Calculated properties

| Crystal | Space group | expt. | Theory | Result |
|---|---|---|---|---|
| Y2FeCrO6 | P21/c | - | r²SCAN+U | mean phonon frequency (Y) 182 cm-1; mean phonon frequency (Fe) 256 cm-1; mean phonon frequency (Cr) 322 cm-1; mean phonon frequency (O) 429 cm-1 |
| mackinawite (FeS) | - | Debye temperature = 257 K (tetragonal anti-PbO type, single crystal, calorimetric, relaxation calorimetry) | r²SCAN+rVV10 | mean phonon frequency 231 cm-1; Debye temperature of the mean phonon frequency 443 K; widest phonon gap 68 cm-1; zero point energy 42.9 meV/atom; isochoric specific heat at 298 K 0.504 J/(g K) |
| Ba1 Ga2 O3 S1 | Imm2 | - | DFT (r2SCAN) | mean phonon frequency (Ba) 88 cm-1; mean phonon frequency (Ga) 236 cm-1; mean phonon frequency (O) 420 cm-1; mean phonon frequency (S) 262 cm-1 |
| Ag1 Rb2 S4 V1 | Fddd | - | r²SCAN+rVV10 | mean phonon frequency (Rb) 71 cm-1; mean phonon frequency (Ag) 86 cm-1; mean phonon frequency (V) 311 cm-1; mean phonon frequency (S) 229 cm-1 |